Simulation summary

r2SCAN gives Sc2S3 (space group Fddd) (biaxially strained by -1.2% in the (001) plane) (remark: doubtful) an electron effective mass of 0.46 electron masses.
mBJ gives Mg2SrO3 (space group Immm) (lattice fixed to that of BaMg2O3) a hole mass (harmonic mean over directions) of 1.171 m_e.
PBEsol gives In7PAs4Sb2 (space group R3m) a volume of 30 Å³ per atom.
optB88-vdW predicts that Pd2Si3 (space group P-4c2) (remark: doubtful: it includes the strain energy of another functional's geometry) has a formation energy of -0.1 eV per atom.
BEEF-vdW predicts that Fe6GaAl5 (space group Cmmm) (spins ferromagnetic) has a formation energy of -0.3 eV per atom.
Measurements on Fe2O3 (R-3c) find a volume of 10.04 Å³/atom (diffraction). r2SCAN predicts that Rh2O3(II)-type Fe2O3 (space group Pbcn) has a volume of 10 Å³ per atom.
PET-MAD-S 1.6 (machine-learned potential) gives RaMgBiH (space group P3m1) a bulk modulus of 35 GPa.
In experiments on CS2 (Cmce), a = 6.344, b = 5.524, c = 8.997 Å (single crystal, 143 K, single-crystal X-ray diffraction, on the paper's own axes) and the density is 1.554 g/cm³. HSE06+D3 gives CS2 (space group Cmce) a lattice constant a of 6.654 Å, a lattice constant b of 5.616 Å, a lattice constant c of 9.478 Å, a density of 1.428 g/cm³, a mean distance to the nearest neighbour of 1.542 Å and a shortest distance from C to its first shell of neighbours of 1.542 Å.
GLLB-SC predicts that MgHCl (space group P63/mmc) (+0.75% biaxial strain in the (11-20) plane) has a hole mass (harmonic mean over directions) of 1.066 m_e.
HSE06 predicts that Tl2ZnTi5 (space group I4/mmm) has a density of states within about 0.2 eV of the Fermi level of 0.594 states/eV per atom.
B1WC gives Cd2HgZnTe4 (space group Cm) (+4.5% shear strain between [001] and [010]) a calculated smallest direct gap of 0.970 eV.
PBEsol predicts that Sn4AuNi (space group P4/mmm) has a volume of 22 Å³ per atom.
SevenNet-l3i5 (machine-learned potential) predicts that Ta4NbMo5 (space group P4/mmm) (+0.75% shear strain between [100] and [001]) has an energy relative to the unstrained cell of 0.156 meV/atom and a shear stress of 0.392 GPa.
BEEF-vdW predicts that Cr2Ti3Hf2N7 (space group R3m) (remark: doubtful: it includes the strain energy of another functional's geometry) has a formation energy of -1.3 eV per atom.
PBEsol predicts that MoNb2TaC4 (space group Cm) has a formation energy of -0.5 eV per atom.
PBEsol predicts that Cu5Hg (space group P4/mmm) has a density of states within about 0.2 eV of the Fermi level of 0.299 states/eV per atom and an energy relative to the P-62m structure of 2.04 meV/atom.
HSE06 predicts that CuTa2Ti (space group P4mm) has a density of states within about 0.2 eV of the Fermi level of 0.705 states/eV per atom and a mean Fermi velocity of 4.748 10⁵ m/s.
PBEsol predicts that Co2AuSn (space group P4/mmm) (-1% biaxial strain in the (100) plane) has a lattice constant c of 3.485 Å, a density of 12.97 g/cm³, a mean distance to the nearest neighbour of 2.635 Å, a shortest distance from Au to its first shell of neighbours of 2.635 Å, a longest distance from Au to its first shell of neighbours of 2.822 Å and a strain normal to the (100) plane of 0.916 %.
optB88-vdW gives D8m W5Si3 (at 12 gigapascals) a density of states within about 0.4 eV of the Fermi level of 0.533 states/eV per atom.
HSE06 predicts that MoW2SiC4 (space group P3m1) (ordering with P3m1 symmetry, 10% of pairs unlike) (remark: doubtful: it includes the strain energy of another functional's geometry) has a formation energy of 0.4 eV per atom.
As measured, unstrained TiO2 (anatase, I41/amd) has an electron mass of 1 m_e (smallest effective mass, slightly oxygen-deficient). r2SCAN predicts that brookite TiO2 (space group Pbca) (-1.5% biaxial strain in the (001) plane) has an electron effective mass of 1.22 electron masses.
Experimentally, unstrained TiB (Pnma) has a band gap of 0 eV (a metal, no gap). HSE06 gives TiB (space group Pnma) (-1.2% biaxial strain in the (010) plane) a calculated band gap of 0.0 eV.
In experiments on Co2FeSi (L2_1 full Heusler, Fm-3m), the ordered moment is 2.6 μB (for Fe, 300 K, XMCD at L2). BEEF-vdW predicts that Co2FeSi (space group Pm-3m) has a density of states within about 0.4 eV of the Fermi level of 0.764 states/eV per atom, a spin polarisation near the Fermi level of -50.37 %, a largest spin moment on one atom of 2.848 μB and an energy relative to the Fm-3m order of 52.17 meV/atom.
r2SCAN gives HgFeO (space group C2/m) (ferromagnetic (010) planes stacked antiferromagnetically) a magnetic moment of 0.0 μB per atom.